Simulation summary

HfTa₂TiSe₈, substitutional I impurity at the Se site (I_Se) (site 1 of 8) in a sheet, 1 in 32 by HISS → density of states within about 0.4 eV of the Fermi energy 0.177 states/eV per atom
Cr₂Mn₃Al (space group No. 123) by DFT-PBEsol (remark: without LO-TO splitting) → highest phonon wavenumber at q = 0 (without LO–TO splitting) 377 cm⁻¹
β-GaS, substitutional Na impurity at the Ga site (Na_Ga), 1 in 16 by GW (G0W0 from r2SCAN) → calculated largest gap near E_F 1.338 eV, calculated energy separation between the highest filled and lowest empty states 1.338 eV [experiment: undoped GaS (P63/mmc): band gap = 2.53 eV]
NbFePd₁₄ (space group No. 123), substitutional Au impurity at the Pd site (Au_Pd) (site 4 of 5), 1 in 28 by BEEF-vdW → density of states within about 0.4 eV of the Fermi energy 1.001 states/eV per atom, near-E_F spin polarization -12.24 %, net magnetic moment of the simulation cell (spin only) 8.187 μ_B, highest spin moment of any atom 3.233 μ_B
CsCoCl₃ (space group No. 194), substitutional Ag impurity at the Co site (Ag_Co), 1 in 6 by DFT-r2SCAN (remark: doubtful: the cell isn't fully relaxed) → density of states within about 0.4 eV of the Fermi energy 0.581 states/eV per atom, near-E_F spin polarization -84.24 %, net magnetic moment of the simulation cell (spin only) 16.05 μ_B, highest spin moment of any atom 2.686 μ_B
Cs₂Ga₂As₂O (space group No. 12), (110) face, 7.6 Å film by DFT-PBEsol → valence band maximum below the vacuum level 3.1 eV
SrCu (space group No. 62), neutral missing Cu atom (V_Cu) (site 1 of 2), 32-atom cell, Cu-rich by r2SCAN+SOC (remark: doubtful: it includes the strain energy of another functional's geometry) → formation energy 0.4 eV
Ti₂InN (space group No. 166), (112̄0) face, 4.6 Å film by DFT-HSE06 → density of states within about 0.2 eV of the Fermi energy 0.355 states/eV per atom
Pd₂Te₃Se (space group No. 4), neutral missing Pd atom (V_Pd) (next to 1 Se and 5 Te), 24-atom cell, from the pure elements by vdW-DF3-opt2 (remark: doubtful: it includes the strain energy of another functional's geometry) → formation energy 0.9 eV
cubic Laves phase LaAl2 (space group Fd-3m) by DFT-r2SCAN → density of states within about 0.4 eV of the Fermi energy 0.512 states/eV per atom
AgCuHgSnS₄ (space group No. 82), substitutional In impurity at the Sn site (In_Sn), 1 in 4 by r2SCAN+D3(BJ)+SOC (remark: doubtful: it includes the strain energy of another functional's geometry) → ΔE_sub -0.3 eV
HfPdSb (space group No. 62), (010) face, 10.9 Å film by DFT-HSE06 (remark: doubtful: it includes the strain energy of another functional's geometry) → surface energy 1.2 J m⁻²
SrNi₂Ge₂ (space group No. 139), (101) face, 3.8 Å film by HISS → calculated band gap 0.0 eV [experiment: bulk SrNi2Ge2 (ThCr2Si2 type, I4/mmm): band gap = 0 eV (a metal, no gap)]
M-YTaO₄ (space group No. 15) by HISS → calculated largest gap near E_F 6.566 eV, calculated energy separation between the highest filled and lowest empty states 6.566 eV [experiment: band gap = 5.0 eV (transmittance)]
V₃C₂ (space group No. 167) by DFT-HSE06 (remark: doubtful: it includes the strain energy of another functional's geometry) → formation enthalpy -0.6 eV atom⁻¹
Sc₂IrCuAl₄ (space group No. 6) by DFT-r2SCAN → V/N 17 Å3/atom